Calculated properties

We ran MS-PBEl on La₂Pd₄Sn₃Si [P-4m2] and found that its volume is 21 Å³/atom.

When Au4CuZnGa2 [P4/mmm] is calculated with MS2, the density of states within about 0.2 eV of the Fermi level is 0.289 states/eV per atom.

When Si₂Te [Cmcm] is calculated with DFT-r2SCAN, the density of states within about 0.2 eV of the Fermi level is 0.082 states/eV per atom.

When MnNi₁₀ [C2/m] (uniaxially strained by +2.4% along [010]) is calculated with DFT-PBEsol, the longest distance from Mn to its first shell of neighbours is 2.489 Å and the mean transverse strain is -0.832 %.

When AgPtCuAl5 [P4mm] (+0.75% uniaxial strain along [001]) is calculated with DFT-r2SCAN, the volume is 15 Å³/atom.

When GeZrTi₂O₈ [P422] is calculated with DFT-r2SCAN, the formation energy is -2.8 eV/atom.

When Sc2PdSb3 [P-4m2] (-0.75% biaxial strain in the (001) plane) is calculated with DFT-r2SCAN, the volume is 23 Å³/atom.

We ran WC on Co₂PtNi₃ [P3m1] (biaxially strained by -1.2% in the (0001) plane) and found that its density of states within about 0.2 eV of the Fermi level is 1.200 states/eV per atom, its spin polarisation near the Fermi level is -71.49 %, its largest spin moment on one atom is 1.781 μB, its energy relative to the unstrained cell is 5.593 meV/atom and its mean in-plane stress, positive in tension is -6.362 GPa.

We ran DFT (LDA) on V₂Ru [I4/mmm] and found that its volume is 13 Å³/atom.

When K₂MgZrSe₃S [Pm] is calculated with DFT-HSE06, the lattice constant a is 6.903 Å, the lattice constant b is 3.935 Å, the lattice constant c is 7.845 Å, the density is 3.774 g/cm³ and the mean distance to the nearest neighbour is 2.807 Å.

When ZnHg₄SeTe₄ [Imm2] is calculated with MS1 (remark: doubtful: it includes the strain energy of another functional's geometry), the formation energy is -0.3 eV/atom.

We ran Stillinger-Weber (force field) on Cd₄ZnHgSe₆ [P1] and found that its shear modulus (Hill average) is 28.97 GPa, its Young's modulus (Hill average) is 74.10 GPa, its Poisson's ratio (Hill average) is 0.279, its longitudinal speed of sound in a polycrystal is 3.927 km/s, its transverse speed of sound in a polycrystal is 2.175 km/s and its elastic Debye temperature is 240.8 K.

When CrV3P4 [Pm] (on the lattice of CrMn3P4) is calculated with DFT-PBEsol, the mean distance to the nearest neighbour is 2.260 Å and the mean distance from the V site to its 6 nearest neighbours is 2.330 Å.

In experiments on unstrained La2O3 (Ia-3), the volume is 18.62 Å³/atom (diffraction). When La₂O₃ [Pnma] (biaxially strained by +1% in the (100) plane) is calculated with PET-OMat-S+D3(BJ) (machine-learned potential), the volume is 16 Å³/atom.

When TiPdSi2 [P4/mmm] is calculated with r²SCAN+rVV10, the calculated band gap is 0.0 eV.

We ran DFT-PBEsol on CoPtNi₂Si₅ [Imm2] (biaxially strained by +3% in the (001) plane) and found that its volume is 14 Å³/atom.